DFT results

trigonal ordered CdSe₀.₅S₀.₅ (space group P3m1, No. 156) | DFT-r2SCAN | volume: 27.0 Å³/atom
hexagonal Ta₂Se (space group P6₃/mmc, No. 194) | r2SCAN+rVV10 | volume: 18.2 Å³/atom; vs observed: Ta2Se (P4/nmm): volume 18.67 Å³/atom (diffraction)
B2 NiSi (space group Pm-3m) | DFT-r2SCAN | volume: 11.0 Å³/atom; vs observed: NiSi (Pnma): volume 12.09 Å³/atom (diffraction)
Ho2Sn2O7 (space group Fd-3m) | r2SCANh | volume: 12.5 Å³/atom
trigonal HfVBr₆ (space group P3̄1m, No. 162) | r2SCAN+U | volume: 32.8 Å³/atom
zircon terbium vanadate | DFT-r2SCAN | volume: 13.4 Å³/atom; vs observed: volume 13.44 Å³/atom (diffraction)
monoclinic BaSn₃S₄ (space group P2₁/c, No. 14) | r2SCAN+rVV10 | volume: 26.7 Å³/atom
Tm₃Sc₂Al₃O₁₂ garnet | DFT-r2SCAN | volume: 11.4 Å³/atom
Sc4ZrN5 (space group I4/m) | DFT-r2SCAN | volume: 11.5 Å³/atom
rhombohedral ZnHfO₃ (space group R3c, No. 161) | DFT-r2SCAN | volume: 11.5 Å³/atom
Sc12Ni6Si (space group Im-3) | DFT-r2SCAN | volume: 18.7 Å³/atom
Si2Te (space group Cmcm) | vdW-DF-cx | volume: 25.3 Å³/atom
rhombohedral Li₃Cd₈ (space group R3̄m, No. 166) | r2SCAN+rVV10 | volume: 19.1 Å³/atom
Er₃Al₅O₁₂ garnet | r2SCANh | volume: 10.6 Å³/atom; vs observed: volume 10.78 Å³/atom (293 K, diffraction)
CrTi2Te4 (space group C2/m) | DFT-r2SCAN | volume: 25.3 Å³/atom
hexagonal K₆PbSe₄ (space group P6₃mc, No. 186) | r2SCAN+rVV10 | volume: 35.0 Å³/atom
cubic Mg₂AgIn (space group Fm3̄m, No. 225) | DFT-r2SCAN | volume: 20.1 Å³/atom
Rb2Ag2SnTe4 (space group Fmm2) | r2SCAN+rVV10 | volume: 33.2 Å³/atom
zircon-type scandium arsenate (space group I4₁/amd, No. 141) | DFT-r2SCAN | volume: 11.5 Å³/atom
rhombohedral Na₄Cu₃FeO₈ (space group R3̄m, No. 166) | r2SCAN+U | volume: 10.2 Å³/atom
orthorhombic BaZnGeSe₄ (space group Ama2, No. 40) | DFT-r2SCAN | volume: 29.3 Å³/atom
orthorhombic LaAsTe (space group Pnma, No. 62) | DFT-r2SCAN | volume: 28.9 Å³/atom; vs observed: volume 28.05 Å³/atom (153 K, diffraction)
cubic Zr₃Ni₃Sb₄ (space group I4̄3d, No. 220) | DFT-PBEsol | volume: 18.3 Å³/atom; vs observed: volume 18.60 Å³/atom (295 K, diffraction)
tetragonal Ni₃₄Re₃O₄₀ (space group I4/mmm, No. 139) | r2SCAN+U | volume: 9.6 Å³/atom
NdIr2B2 (space group Fddd) | DFT-r2SCAN | volume: 15.0 Å³/atom
La2SnO5 (space group P21/c) | DFT-r2SCAN | volume: 15.5 Å³/atom
hexagonal TmIrSn (space group P6̄2m, No. 189) | DFT-r2SCAN | volume: 20.4 Å³/atom
monoclinic NdTa₃O₉ (space group P2₁/m, No. 11) | r2SCAN+rVV10 | volume: 12.7 Å³/atom; vs observed: volume 12.79 Å³/atom (diffraction)
monoclinic Ra₈Ga₈O₁₉ (space group C2/m, No. 12) | DFT-r2SCAN | volume: 16.6 Å³/atom
monoclinic SrGa₂As₂ (space group P2/m, No. 10) | DFT-r2SCAN | volume: 24.4 Å³/atom
Sc8RuAg2 (space group C2/m) | DFT-r2SCAN | volume: 21.5 Å³/atom
orthorhombic Sr₃Ag₄Ga₄ (space group Immm, No. 71) | DFT (LDA) | volume: 22.4 Å³/atom